Computed values

We ran r²SCAN+rVV10 on NiPtF6 (No. 148) (-0.75% biaxial strain in the (10-10) plane) and found that its volume per atom is 11 A^3/atom. As measured, unstrained NiPtF6 (R-3) has a volume of 12.00 Å³/atom (diffraction).

When V2Ag3Au5 (No. 38) is calculated with DFT (PBEsol) (remark: doubtful), the volume per atom is 16 A^3/atom.

We ran GFN1-xTB (tight binding) on SnSi2 (No. 119) (at 2 GPa) and found that its volume per atom is 25 A^3/atom.

We ran LAK on NbNiGe (No. 129) and found that its volume per atom is 15 A^3/atom.

We ran MACE-MPA-0+D3(BJ) (machine-learned potential) on Sb4Se4TeS (No. 10) (-1.5% biaxial strain in the (001) plane) and found that its volume per atom is 26 A^3/atom.

We ran HSE06 hybrid DFT on Y2SnSe4 (No. 12) and found that its volume per atom is 30 A^3/atom.

We ran PET-OMAD-S (machine-learned potential) on A15 Mo3Al (No. 223) and found that its volume per atom is 15 A^3/atom.

We ran rev-vdW-DF2 on cinnabar (HgS) (P3221) and found that its volume per atom is 25 A^3/atom. In the lab, it shows a volume of 23.55 Å³/atom (diffraction).

We ran r2SCAN meta-GGA on NbMo2Al9 (No. 69) and found that its volume per atom is 15 A^3/atom.

We ran optB88-vdW on Lu3TaN4 (No. 65) and found that its volume per atom is 12 A^3/atom.

We ran r2SCAN meta-GGA on Hf2GaC (No. 194) and found that its volume per atom is 16 A^3/atom.

We ran DFT (PBEsol) on TaPd5 (No. 10) and found that its volume per atom is 15 A^3/atom.